Simulation summary

[r2SCAN+rVV10] L12 Fe3Ge, copper substituting for germanium (Cu_Ge), 1/8 substitution: substitution energy = 0.66 eV
[GGA-PBEsol] In3Bi3Te2Se4 (space group P1): shear modulus (Hill average) = 9.94 GPa, Young's modulus (Hill average) = 26.86 GPa, highest zone-centre vibration of the computed cell = 139.9 cm⁻¹, energy of mixing from InBiTe2 and InBiSe2 in the R3m structure = 11.55 meV/atom, Poisson's ratio (Hill average) = 0.351, longitudinal speed of sound in a polycrystal = 2.474 km/s
[HSE] NbW2Mo4 (space group I4mm), (100) surface, 7.9 Å film: density of states within about 0.2 eV of the Fermi level = 0.842 states/eV per atom
[GGA-PBEsol] PtCuAg4 (space group C2/m): density of states within about 0.4 eV of the Fermi level = 0.329 states/eV per atom, energy of mixing from PtCu5 and PtAg5 in the C2/m structure = 57.16 meV/atom
[HSE] tetragonal Ca8Al11NiO26 (space group #81): lattice constant a = 8.816 Å, lattice constant c = 8.806 Å
[GGA-PBEsol] tetragonal Ti3Cu2Ga (space group #123): density of states within about 0.4 eV of the Fermi level = 1.015 states/eV per atom
[GGA-PBEsol] SrY2Al9 (space group R-3m): density of states within about 0.4 eV of the Fermi level = 0.444 states/eV per atom
[SOGGA] monoclinic Ca8RhAg2(110) slab (space group #12), 10.0 Å thick film: density of states within about 0.2 eV of the Fermi level = 0.807 states/eV per atom
[GGA-PBEsol] tetragonal RaNa2SiS4 (space group #121): density = 3.594 g/cm³, mean distance to the nearest neighbour = 2.429 Å, mean distance from Na to its 2 nearest neighbours = 2.715 Å
[r²SCAN] monoclinic ordered PbS0.2Te0.8(010) slab (space group #12), 4.5 Å thick film: ionization energy = 4.73 eV
[HSE] tetragonal Rb2MgCl2Br2 (space group #139): calculated widest gap near the Fermi level = 5.608 eV, calculated gap between filled and empty levels = 5.608 eV
[GGA-PBEsol] Co2HfCSi (space group Cmcm), neutral Hf-on-Co antisite, 30-atom cell: density of states within about 0.4 eV of the Fermi level = 0.621 states/eV per atom
[GGA-PBEsol] Si2Te3 (disilicon tritelluride), neutral silicon antisite on the tellurium site (Si_Te) in a sheet, Si-rich limit, 30-atom supercell: defect formation energy = 1.42 eV
[r2SCAN+D3(BJ)] KRuOCl4 (space group C2/m): density = 3.269 g/cm³, mean distance to the nearest neighbour = 2.310 Å, mean distance from Ru to its 2 nearest neighbours = 1.834 Å
[r²SCAN] Mg2SiO4 (space group Cmc21), Sc substituting for Mg (4-fold site), 1 in 12 (remark: doubtful): substitution energy = 0.86 eV
[TASK] tetragonal TaW6Al (space group #123), neutral tungsten antisite on the tantalum site (W_Ta), 32-atom supercell: density of states within about 0.4 eV of the Fermi level = 0.614 states/eV per atom
[BEEF-vdW] orthorhombic PbSbO2I(100) slab (space group #63), 8.6 Å thick film: ionization energy = 6.00 eV
[DFT-LDA] Hf4FeGa (space group P4/mcc), Al substituting for Ga, 1 in 4: density of states within about 0.4 eV of the Fermi level = 1.108 states/eV per atom
[GGA-PBEsol] tetragonal Ni2Si (dinickel silicide) (space group #129), (100) slab, 5.1 Å thick film: surface energy = 2.18 J/m2
[HISS] triclinic ScSeS(110) slab (space group #2), 11.5 Å thick film: calculated smallest direct gap = 2.691 eV
[DFT-LDA] Cu3SbTe4 (space group Pmn21), Mo substituting for Sb, 1 in 4: density of states within about 0.4 eV of the Fermi level = 0.420 states/eV per atom
[r²SCAN] trigonal VTaNbC3 (space group #156), neutral tantalum antisite on the niobium site (Ta_Nb) (site 2 of 2), 48-atom cell, chemical potentials of the pure elements: defect formation energy = -0.14 eV
[GGA-PBEsol] perovskite YVO3(100) slab (space group #62), 5.6 Å thick film: calculated band gap = 0.00 eV; vs measured: bulk YVO3 (perovskite, Pnma): band gap 1.7 eV (single crystal, RIXS at O K edge)
[GGA-PBEsol] Ba5Ag (space group P4/mmm), (110) surface, 11.7 Å film: calculated band gap = 0.00 eV
[HSE] Heusler NbCo2Al, neutral interstitial hydrogen atom (H_i), 32-atom supercell: density of states within about 0.4 eV of the Fermi level = 0.181 states/eV per atom, net spin moment of the cell = 17.01 μB, largest spin moment on one atom = 1.458 μB
[r²SCAN] monoclinic LaPt4Al3 (space group #12): calculated band gap = 0.00 eV
[r²SCAN] tetragonal perovskite SrNbO3 (space group #140), neutral niobium monovacancy (V_Nb), 30-atom supercell: mean outward shift of the defect site's first shell of neighbours = 0.116 Å, largest shift of a host atom = 0.581 Å
[HSE] monoclinic BiSb3S6 (space group #11): lattice constant a = 11.50 Å, lattice constant b = 3.866 Å, β of the conventional cell = 101.8 °
[HISS] L12 MnNi3(311) slab, 4.2 Å thick film: work function = 4.12 eV
[DFT-LDA] Y2Sc3InN6 (space group C2), neutral Sc vacancy (site 3 of 3), 36-atom cell, from the pure elements (remark: doubtful: it includes the strain energy of another functional's geometry): defect formation energy = 9.43 eV
[r²SCAN] trigonal LiGeBiTe3(11-20) slab (space group #156), 4.3 Å thick film: ionization energy = 4.82 eV
[r²SCAN] rhombohedral ordered Mg0.2Cd0.8Te (space group #160), selenium substituting for tellurium (Se_Te) (site 5 of 5), 1/20 substitution: substitution energy = -0.40 eV